[SCAN] V₄GaTe₈ in No. 216 (remark: doubtful: it includes the strain energy of another functional's geometry): E_f = -0.5 eV per atom
[SCAN] ZrSnGe₂O₈ in No. 65: E_f = -2.3 eV per atom
[SCAN] FePtGa₂ in No. 123 (remark: doubtful: it includes the strain energy of another functional's geometry): E_f = -0.3 eV per atom
[SevenNet-l3i5 (machine-learned potential)] ScGaAl2O6 in R3: E_f = -2.8 eV per atom
[DFT (r2SCAN)] AgCu₅Al₂ in No. 166: E_f = -0.1 eV per atom
[MACE-MPA-0 (machine-learned potential)] WVSSe3 in P3m1 (remark: doubtful: it includes the strain energy of another functional's geometry): E_f = -0.7 eV per atom
[revTPSS] rutile NbO₂ (remark: doubtful: it includes the strain energy of another functional's geometry): E_f = -2.5 eV per atom [experiment: formation enthalpy = -190.9 kcal/mol (tetragonal, TiO2 type, 298 K)]
[PET-OMAD-S (machine-learned potential)] fluorite-type PtGa2 in Fm-3m: E_f = -0.6 eV per atom
[DFT (PBEsol)] CdHgSSe in No. 156: E_f = -0.4 eV per atom
[PET-OMat-S (machine-learned potential)] NaSb in No. 14: E_f = -0.3 eV per atom [experiment: formation enthalpy = -66.2 kJ/mol (at 298 K)]
[revPBE+D3(BJ)] KBa₄Bi₃O in No. 140 (remark: doubtful: it includes the strain energy of another functional's geometry): E_f = -1.3 eV per atom
[DFT (r2SCAN)] BiTe3 in R3m (remark: doubtful: it includes the strain energy of another functional's geometry): E_f = 0.1 eV per atom
[DFT (PBE)] LaAlSc₂O₆ in No. 156: E_f = -3.0 eV per atom
[SevenNet-l3i5 (machine-learned potential)] BaSnZrNbO₆ in No. 216: E_f = -2.5 eV per atom
[WC] Pd₂Ni₂GeSi₃ in No. 6: E_f = -0.5 eV per atom
[DFT (PBE)] Pb₂HfZrO₆ in No. 87: E_f = -2.5 eV per atom
[optB88-vdW] HfFeB in No. 189: E_f = -0.6 eV per atom
[DFT (PBEsol)] HfZrO₄ in No. 115 (remark: doubtful: it includes the strain energy of another functional's geometry): E_f = -3.5 eV per atom
[DFT (PBE)] MgTb₄Ni in No. 216: E_f = -0.2 eV per atom
[DFT (PBEsol)] ScInAl2N4 in I-4: E_f = -1.1 eV per atom
[DFT (PBE)] Sr₂TiZrO₆ in No. 87: E_f = -3.2 eV per atom
[DFT (PBEsol)] KPrH₂ in No. 164: E_f = -0.2 eV per atom
[PET-OMat-S (machine-learned potential)] HfZr5N6 in P-6m2: E_f = -1.8 eV per atom
[DFT (PBEsol)] HgZnSeTe in P3m1: E_f = -0.3 eV per atom
[DFT (PBE)] ScInSiGeO7 in C2, C2 order with 100% unlike pairs: E_f = -2.4 eV per atom
[PET-OMat-S (machine-learned potential)] L12 FeAu₃ (remark: not the ground state): E_f = 0.2 eV per atom
[DFT (PBE)] Ni2GeSi in Pmm2 (remark: doubtful: it includes the strain energy of another functional's geometry): E_f = -0.3 eV per atom
[DFT (r2SCAN)] In4NPAs2 in P1, P1 order with 50% unlike pairs: E_f = -0.2 eV per atom
[DFT-LDA] Sn₂SbAuTe₅ in No. 156: E_f = -0.1 eV per atom
[SevenNet-0 (machine-learned potential)] Ca2SrTi3O9 in Amm2: E_f = -3.2 eV per atom
[DFT-LDA] LiZr₂NiIn in No. 65: E_f = -0.3 eV per atom
[DFT-LDA] CrSi2-type TaGe₂ (remark: doubtful: it includes the strain energy of another functional's geometry): E_f = -0.3 eV per atom